DFT results

With BLYP, we obtain for SbAlN2 in R-3m a cell volume per atom of 12.8 A^3/atom.
With vdW-DF-cx, we obtain for rutile SnO2 (pressurized to 6 GPa) a cell volume per atom of 12.3 A^3/atom. Experimentally, SnO2 (P42/mnm) at ambient pressure has a volume of 11.91 Å³/atom (diffraction).
With PET-OMAD-S (machine-learned potential), we obtain for YB6 in Pm-3m (at 2.5 GPa) a cell volume per atom of 9.5 A^3/atom.
Calculations on V2AlC MAX phase in P63/mmc (at 6 GPa) with DFT (LDA) yield a cell volume per atom of 11.2 A^3/atom.
Calculations on beta-HgS in F-43m with PET-OMAD-S (machine-learned potential) yield a cell volume per atom of 25.3 A^3/atom. In the lab, it shows a volume of 25.05 Å³/atom (diffraction).
With DFT (LDA), we obtain for Mg3NF3 in Pm-3m (+1.2% biaxial strain in the (111) plane) a cell volume per atom of 10.4 A^3/atom. When unstrained Mg3NF3 (Pm-3m) is measured, the volume is 10.71 Å³/atom (diffraction).
With DFT-PBE, we obtain for rocksalt ScP in Fm-3m a cell volume per atom of 18.8 A^3/atom. As measured, it has a volume of 18.74 Å³/atom (diffraction).
Calculations on 4H hexagonal Ag with DFT-r2SCAN yield a cell volume per atom of 17.3 A^3/atom. Experiment gives it a volume of 18.04 Å³/atom (diffraction).
With DFT-PBEsol, we obtain for Mo a cell volume per atom of 15.3 A^3/atom. Measurements on Mo (Im-3m) find a volume of 15.58 Å³/atom (diffraction).
Calculations on CaSnN2 (calcium tin nitride) in R-3m with DFT-PBEsol yield a cell volume per atom of 18.7 A^3/atom.
With DFT-PBEsol, we obtain for Hf3TiC4 in Pm-3m a cell volume per atom of 11.7 A^3/atom.
With DFT-PBEsol, we obtain for ScGe (scandium germanide) in Cmcm a cell volume per atom of 18.6 A^3/atom.